First-principles data

SrSe2 (I4/mcm, no. 140), neutral Se monovacancy, 24-atom host supercell
functional: hybrid DFT (HSE06)
calculated largest energy gap near the Fermi level: 1.274 eV
calculated electronic gap between occupied and empty levels: 1.274 eV

InGa2AlO6 (R3, no. 146)
functional: DFT (LDA)
calculated largest energy gap near the Fermi level: 2.879 eV
calculated electronic gap between occupied and empty levels: 2.879 eV

B4 ZnO, neutral O self-interstitial, 36-atom host supercell
functional: DFT-PBE
calculated largest energy gap near the Fermi level: 0.559 eV
calculated electronic gap between occupied and empty levels: 0.559 eV
measured: undoped ZnO (wurtzite, P63mc): band gap = 3.2 eV

SnSi2O6 (C2, no. 5), Bi atom occupying a Sn lattice site, site fraction 1/4
functional: HSE06@PBE
calculated largest energy gap near the Fermi level: 2.460 eV
calculated electronic gap between occupied and empty levels: 1.468 eV
net spin magnetisation per cell: 1 Bohr magnetons
max. atomic spin moment m_s: 0.140 Bohr magnetons

wurtzite InP, Pb atom occupying an In lattice site, site fraction 1/18
functional: HSEsol
calculated largest energy gap near the Fermi level: 0.315 eV
calculated electronic gap between occupied and empty levels: 0.000 eV
net spin magnetisation per cell: 1 Bohr magnetons
max. atomic spin moment m_s: 0.093 Bohr magnetons
measured: InP (P63mc): band gap = 1.42 eV (nanostructure, 300 K, photoluminescence)

GaAlN2 (R3m, no. 160), Pb atom occupying a Ga lattice site, site fraction 1/7
functional: r2SCAN+D3(BJ)
calculated largest energy gap near the Fermi level: 1.527 eV
calculated electronic gap between occupied and empty levels: 0.000 eV

CdS (P-3m1), Zn substituting for Cd, 1 in 18
functional: DFT-PBE
calculated largest energy gap near the Fermi level: 0.551 eV
calculated electronic gap between occupied and empty levels: 0.551 eV
measured: undoped CdS (P63mc): band gap = 2.5 eV

CdI2, Ga substituting for Cd in a sheet, 1 in 12
functional: rSCAN
calculated largest energy gap near the Fermi level: 1.261 eV
calculated electronic gap between occupied and empty levels: 0.407 eV

Al4As3P (P-43m, no. 215), Sn atom occupying an Al lattice site, site fraction 1/16
functional: r2SCANh
calculated largest energy gap near the Fermi level: 1.855 eV
calculated electronic gap between occupied and empty levels: 0.000 eV

In2Ga2Se3Te (P3m1)
functional: PBEsol+D3(BJ)
calculated largest energy gap near the Fermi level: 0.201 eV
calculated electronic gap between occupied and empty levels: 0.201 eV

Ba2SnTiO6 (Fm-3m, no. 225)
functional: DFT-PBE
calculated largest energy gap near the Fermi level: 2.787 eV
calculated electronic gap between occupied and empty levels: 2.787 eV

InGa3N4 (P6_3mc, no. 186), Zn atom occupying a Ga lattice site, site fraction 1/12
functional: DFT-PBEsol
calculated largest energy gap near the Fermi level: 0.967 eV
calculated electronic gap between occupied and empty levels: 0.000 eV
measured: In0.25Ga0.75N (alloy, wurtzite, P63mc): band gap = 2.71 eV (film, spectroscopic ellipsometry)